| Crystal | Symmetry | Case | Theory | Remark | Result | expt. |
|---|---|---|---|---|---|---|
| CsLiZnTe₂ | I4̄m2 | - | DFT (PBEsol) | - | calculated smallest direct gap 1.551 eV | - |
| AgIn6Bi | P4/mmm | - | MACE-MPA-0 (machine-learned potential) | doubtful: it relaxed to a cell whose proportions differ from the given one's by over 8% | elastic constant C44 5.36 GPa; Poisson's ratio (Hill average) 0.448 | - |
| C₂₄H₁₈N₆ | P1̄ | at 1.5 GPa | r2SCAN+D3(BJ) | - | lowest optical phonon at the zone centre (negative if imaginary) 57.31 cm⁻¹ | - |
| ordered Ga₀.₆Al₀.₄As | I4̄m2 | biaxial ε_∥ = -1%, (001) plane | r2SCAN meta-GGA | - | lattice constant a 3.974 Å; lattice constant c 28.55 Å; density 4.697 g/cm³; mean distance to the nearest neighbour 2.446 Å; shortest distance from Ga to its first shell of neighbours 2.445 Å; longest distance from Ga to its first shell of neighbours 2.449 Å | - |
| C₁₂H₁₆Cl₂CuN₄O₂ | P1̄ | - | optPBE-vdW | doubtful: it includes the strain energy of another functional's geometry | energy of formation -0.23 eV per atom | - |
| V3MoC4 | I4/mmm | - | r2SCAN meta-GGA | - | energy of formation -0.42 eV per atom | - |
| PdNi₅ | P6̄2m | lattice fixed to that of MnNi₅ | r2SCAN meta-GGA | - | density of states within about 0.2 eV of the Fermi level 1.680 states/eV per atom; spin polarisation near the Fermi level -84.40 %; largest spin moment on one atom 0.793 μB | - |
| low-temperature monoclinic BaBiO3 | P21/c | - | rSCAN | doubtful: it includes the strain energy of another functional's geometry | energy of formation -2.04 eV per atom | - |
| TaPd2Cu | I4/mmm | - | HSE06 hybrid DFT | - | energy of formation -0.41 eV per atom | - |
| Pt₃Se₄Te₂ | Cm | - | DFT-LDA | doubtful: it includes the strain energy of another functional's geometry | energy of formation -0.31 eV per atom | - |
| NbSn₂ | Fddd | (001) plane strained biaxially by +1.6%, remaining dimensions unchanged | DFT (PBEsol) | - | density of states within about 0.4 eV of the Fermi level 0.540 states/eV per atom; energy relative to the unstrained cell 8.298 meV/atom; mean in-plane stress, positive in tension 3.841 GPa | - |
| NpPd₂Si₂ | I4/mmm | - | DFT-LDA | not the ground state | density of states within about 0.2 eV of the Fermi level 2.084 states/eV per atom; spin polarisation near the Fermi level 65.83 %; largest spin moment on one atom 3.337 μB | - |
| Ag₄Sn | C2/m | - | GAM | - | energy of formation -0.05 eV per atom | - |
| TaVS4 | C2/m | - | r2SCAN+D3(BJ) | - | volume 18.6 Å³ per atom | - |
| TiAl3-type VPt₃ | - | moments aligned ferromagnetically | r2SCAN meta-GGA | doubtful: it includes the strain energy of another functional's geometry | energy of formation -0.51 eV per atom | VPt3 (I4/mmm): formation enthalpy -110 kJ/mol (direct synthesis calorimetry at 1473 K) |
| Ti₃Sn₂N₅ | C2/m | biaxial ε_∥ = -2%, (010) plane | r2SCAN meta-GGA | - | lattice constant a 12.02 Å; lattice constant b 3.116 Å; lattice constant c 7.618 Å; density 6.198 g/cm³; mean distance to the nearest neighbour 2.020 Å; shortest distance from Sn to its first shell of neighbours 2.092 Å | - |
| C₆H₁₈Cl₄P₂Si | P2₁/c | at 2 GPa | HSE06+D3 | - | volume 9.9 Å³ per atom | C6H18Cl4P2Si (P21/c) at ambient pressure: volume 11.17 Å³/atom (120 K, diffraction) |
| Pb₄CdTe₅ | P6̄m2 | - | PET-MAD-S 1.6 (machine-learned potential) | without LO-TO splitting | top optical phonon 134 cm⁻¹ | - |
| rocksaline MgWN₂ | - | - | TASK | - | hole mass (harmonic mean over directions) 0.357 m_e | - |
| U₂NiZnSn₂ | P6̄m2 | (0001) plane strained biaxially by +3%, remaining dimensions unchanged | HSE06 hybrid DFT | - | calculated band gap 0.00 eV | - |
| V₅Au₇ | C2/m | - | BEEF-vdW | - | calculated band gap 0.00 eV | - |
| Sc₄Ir₃ | R3̄m | uniaxial ε_[112̄0] = +1%, ε_⊥ = 0 | DFT (PBEsol) | - | density of states within about 0.2 eV of the Fermi level 0.583 states/eV per atom; energy relative to the unstrained cell 1.229 meV/atom; uniaxial stress, positive in tension 2.081 GPa | - |
| YbPd₃B₂ | P6/mmm | - | DFT (PBEsol) | doubtful: two programs disagree under PBEsol | density of states within about 0.2 eV of the Fermi level 1.940 states/eV per atom | - |
| Ag₅PO₄F₂ | Amm2 | ε_[100] = -3%, uniaxial | r2SCAN meta-GGA | - | energy relative to the unstrained cell 3.268 meV/atom; uniaxial stress, positive in tension -2.606 GPa | - |
| LiZn5Ga4 | R-3m | - | HSE12s | - | density of states within about 0.2 eV of the Fermi level 0.249 states/eV per atom | - |
| NaLiGeTeO6 | R3 | -2% biaxial strain in the (0001) plane | GW (G0W0@r2SCAN) | - | calculated smallest direct gap 6.834 eV | - |
| NbRuCu₄ | F4̄3m | - | MS1 | - | energy of formation -0.04 eV per atom | - |
| bismuth selenide | P3̄m1 | - | rev-vdW-DF2 | - | hole mass (harmonic mean over directions) 0.282 m_e; shear modulus (Hill average) 14.22 GPa; Young's modulus (Hill average) 37.04 GPa; elastic constant C11 70.24 GPa; elastic constant C12 25.26 GPa | Bi2Se3 (R-3m): hole mass 0.12 m_e; Bi2Se3 (rhombohedral, R-3m): Young's modulus 58.6 GPa (298 K, 360 nm polycrystalline (001)-oriented film on sapphire, nanoindentation) |
| Mo₄CoGaS₈ | F4̄3m | - | DFT (PBEsol) | - | energy of formation -0.79 eV per atom | - |
| Te₂Se | R3m | - | DFT-LDA | - | calculated smallest direct gap 0.645 eV | - |
| Ta₄Ru₂NiAl₉ | P4mm | biaxial ε_∥ = -4.5%, (001) plane | SevenNet-l3i5 (machine-learned potential) | - | volume 14.9 Å³ per atom | - |
| α-silver gallium oxide | - | - | SevenNet-0 (machine-learned potential) | - | volume 12.6 Å³ per atom | AgGaO2 (Pna21): volume 13.59 Å³/atom (293 K, diffraction) |